Computed values

Compound & Space group & Method & Remark & Result & measured \\
\hline
LiSCN & Pnma & DFT-HSE06 & - & calculated minimum vertical gap between the valence and conduction bands 4.98 eV & - \\
SrPr2O4 & Pnma & DFT-HSE06 & 4f levels left out & calculated minimum vertical gap between the valence and conduction bands 4.66 eV & - \\
Sr2Sn & Pnma & DFT-HSE06 & - & calculated minimum vertical gap between the valence and conduction bands 0.59 eV; calculated band gap with SOC 0.57 eV & - \\
BaV2O6 & C222 & DFT-HSE06 & - & calculated minimum vertical gap between the valence and conduction bands 4.40 eV & - \\
Y6RuO12 & R-3 & DFT-HSE06 & - & calculated minimum vertical gap between the valence and conduction bands 1.08 eV & - \\
CsNaCdS2 & I-4m2 & DFT-HSE06 & - & calculated minimum vertical gap between the valence and conduction bands 2.72 eV; calculated band gap with SOC 2.71 eV; density 3.87 g/cm³; E_compound − E_competing phases 15 meV atom⁻¹ & - \\
beta-Sr2SiO4 & P21/c & r2SCAN+rVV10 & - & calculated minimum vertical gap between the valence and conduction bands 5.45 eV & - \\
HgTeSe2 & C2/m & DFT-HSE06 & - & calculated minimum vertical gap between the valence and conduction bands 1.16 eV; calculated band gap with SOC 0.96 eV & - \\
Cd4ZnO5 & R3m & HSEsol & - & calculated minimum vertical gap between the valence and conduction bands 0.99 eV; calculated band gap with SOC 0.97 eV; density 6.63 g/cm³; E_compound − E_competing phases 90 meV atom⁻¹ & Cd0.8Zn0.2O (alloy, Fm-3m): optical gap 2.52 eV (film, Optical gap) \\
AgAsS2 & R-3 & DFT-HSE06 & - & calculated minimum vertical gap between the valence and conduction bands 2.48 eV & AgAsS2 (phase not stated): smallest direct gap 2.14 eV (293 K, photoconductivity spectral maximum) \\
K2Zn5As4 & Cmcm & DFT-HSE06 & - & calculated minimum vertical gap between the valence and conduction bands 1.50 eV & - \\
Ba3Al3N5 & P-1 & DFT-HSE06 & - & calculated minimum vertical gap between the valence and conduction bands 2.95 eV & - \\
CsSb2S4 & P-1 & DFT-HSE06 & - & calculated minimum vertical gap between the valence and conduction bands 2.31 eV; calculated band gap with SOC 1.91 eV & band gap 2.05 eV (experimental gap quoted from McCarthy and Kanatzidis) \\
Na2PdSe2 & Cmc21 & DFT-HSE06 & - & calculated minimum vertical gap between the valence and conduction bands 2.13 eV; calculated band gap with SOC 1.52 eV & - \\
beta-thallium(I) orthovanadate & Imm2 & DFT-HSE06 & - & calculated minimum vertical gap between the valence and conduction bands 3.82 eV; density 7.31 g/cm³; E_compound − E_competing phases 22 meV atom⁻¹ & - \\
B2AsP & I-42d & DFT-HSE06 & - & calculated minimum vertical gap between the valence and conduction bands 2.04 eV; calculated band gap with SOC 1.81 eV; density 4.23 g/cm³; E_compound − E_competing phases 16 meV atom⁻¹ & - \\
lead manganese tungstate & Fm-3m & r2SCAN+U & - & calculated minimum vertical gap between the valence and conduction bands 1.69 eV & - \\
KZnSb & P63/mmc & DFT-HSE06 & - & calculated minimum vertical gap between the valence and conduction bands 1.33 eV & - \\
Cu2GeSeS2 & Cc & DFT-HSE06 & - & calculated minimum vertical gap between the valence and conduction bands 1.09 eV; calculated band gap with SOC 1.08 eV & - \\
K2GeAs2 & Ibam & DFT-r2SCAN & - & calculated minimum vertical gap between the valence and conduction bands 1.21 eV & - \\
HfSi2O6 & P42/mnm & DFT-r2SCAN & - & calculated minimum vertical gap between the valence and conduction bands 3.93 eV & - \\
HgZn3O4 & Pmn21 & DFT-HSE06 & - & calculated minimum vertical gap between the valence and conduction bands 1.23 eV; calculated band gap with SOC 1.22 eV & - \\
CaCdSi2As4 & I-4 & DFT-HSE06 & - & calculated minimum vertical gap between the valence and conduction bands 0.85 eV; calculated band gap with SOC 0.83 eV & - \\
CdAlSbTe & R3m & DFT-HSE06 & - & calculated minimum vertical gap between the valence and conduction bands 1.75 eV & - \\
Zn4InGaO7 & P63/mmc & DFT-HSE06 & - & calculated minimum vertical gap between the valence and conduction bands 2.79 eV & - \\
MgGa3As3Te & R3m & DFT-HSE06 & - & calculated minimum vertical gap between the valence and conduction bands 1.13 eV & - \\
Cu2CdGeTe2Se2 & C2 & DFT-HSE06 & - & calculated minimum vertical gap between the valence and conduction bands 0.77 eV; calculated band gap with SOC 0.64 eV & - \\
Al2GeSe & I-42d & DFT-HSE06 & - & calculated minimum vertical gap between the valence and conduction bands 2.00 eV; calculated band gap with SOC 1.80 eV & - \\
BaSb2B2O7 & R32 & DFT-HSE06 & - & calculated minimum vertical gap between the valence and conduction bands 4.14 eV; calculated band gap with SOC 3.57 eV & - \\
Bi4CdTe7 & P-3m1 & HSE06+D3 & - & calculated minimum vertical gap between the valence and conduction bands 0.70 eV; calculated band gap with SOC 0.12 eV; density 8.11 g/cm³; E_compound − E_competing phases 7 meV atom⁻¹ & - \\
Zn3Al2S6 & R3 & DFT-HSE06 & - & calculated minimum vertical gap between the valence and conduction bands 3.77 eV & - \\
orthorhombic Sr2ScGaO5 & - & DFT-HSE06 & - & calculated minimum vertical gap between the valence and conduction bands 4.50 eV & - \\